Calculated properties

1. ordered Mg0.5Zn0.5Se (P63mc), +2.4% isotropic strain within the (0001) plane: PET-OMat-S+D3(BJ) (machine-learned potential) cell volume per atom 25.0 Å3/atom
2. YAgMnO4 (Pbcm): PBE+U E_f -2.19 eV atom⁻¹
3. InP (P63mc), in the InAs lattice: HSE06 calculated band gap 0.74 eV [observed: InP (P63mc): band gap 1.42 eV (nanostructure, 300 K, photoluminescence)]
4. ordered Zr0.5Ti0.5Si2 (Amm2), +2% isotropic strain within the (001) plane: PW91 calculated band gap 0.00 eV
5. NbWMo (P3m1), under an applied pressure of 4 GPa: PW91 cell volume per atom 16.3 Å3/atom
6. MgS (P3m1), -1% isotropic strain within the (0001) plane: PBE calculated band gap 3.40 eV
7. Li2O (Pn-3m): PBE+U calculated band gap 2.72 eV [observed: Li2O (Fm-3m): band gap 8.0 eV (single crystal)]
8. CuAgInSn (P3m1), +1% isotropic strain within the (10-10) plane: LDA density of states within about 0.2 eV of the Fermi energy 0.370 states/eV per atom, ⟨v_F⟩ 9.804 10⁵ m/s, total energy per atom referenced to zero strain 1.225 meV atom⁻¹, average in-plane stress (tensile positive) 1.180 GPa
9. ordered InTe0.5Se0.25S0.25 (P3m1): PBE+D3(BJ) mean NN distance 2.722 Å, a 4.150 Å, cell length c 17.05 Å, mean bond length between the In site and its 4 nearest neighbours 2.748 Å
10. Hf2ZrCN2 (I4mm): SCAN calculated band gap 0.00 eV
11. BaPd5 (P6/mmm): PBEsol density of states within about 0.2 eV of the Fermi energy 0.936 states/eV per atom, G_VRH 49.47 GPa, E_VRH 130.8 GPa, C11 165.7 GPa, C12 86.15 GPa, C13 96.63 GPa
12. MnFePtNi (Pmmm), uniaxial [100] strain of +2.4%: PBE net magnetization 1.76 μ_B/atom
13. Sn2Si4C5Ge (Pm), uniaxial [100] strain of +1.2%: LDA density of states within about 0.4 eV of the Fermi energy 0.098 states/eV per atom
14. ordered PbS0.9Se0.1 (C2/m), uniaxial [001] strain of +4.5%: HSE06 (remark: doubtful: the cell's symmetry or starting geometry may have kept it from a lower structure) calculated lowest direct band-gap energy E_dir 0.879 eV
15. ZnSe (P6222): PBE+D3(BJ) G_VRH 33.84 GPa, E_VRH 87.41 GPa, Poisson's ratio (Hill) 0.292, polycrystalline longitudinal sound velocity 4.427 km/s, transverse elastic wave velocity in the polycrystal 2.401 km/s [observed: ZnSe (F-43m): shear modulus 29.1 GPa, Young's modulus 68.9 GPa (CVD material), Poisson's ratio 0.28 (polycrystal, CVD), longitudinal speed of sound 4.37 km/s, transverse speed of sound 2.46 km/s]
16. NaBiF2I2 (P4mm): SevenNet-l3i5 (machine-learned potential) (remark: doubtful: it relaxed to a cell whose proportions differ from the given one's by over 8%) lowest ω_opt(Γ) (< 0 if imaginary) -46.20 cm⁻¹
17. Na3TaNb2O9 (P-3m1): HSE06@PBE calculated band gap 3.67 eV
18. InTe (R3m): SevenNet-0+D3(BJ) (machine-learned potential) cell volume per atom 35.4 Å3/atom [observed: InTe (Fm-3m): volume 29.22 Å³/atom (diffraction)]
19. MgV2O6 (C2/m): PBE (remark: doubtful) effective mass of electrons 2.81 m_e
20. Rb2PbPBr (Cmmm): r2SCAN cell volume per atom 39.0 Å3/atom
21. ZnSnO3 (R32): r2SCAN cell volume per atom 11.4 Å3/atom
22. Ba2MnNiO6 (P4/mmm): SCAN net magnetization 0.52 μ_B/atom
23. Mn6AlSnC2 (P4/mmm): PBEsol cell volume per atom 11.0 Å3/atom
24. hexagonal ZnS, -2.4% isotropic strain within the (0001) plane: GW (G0W0 from LDA) calculated band gap 3.45 eV [observed: unstrained ZnS (2H, P63mc): band gap 3.91 eV (2 K, gap at Gamma)]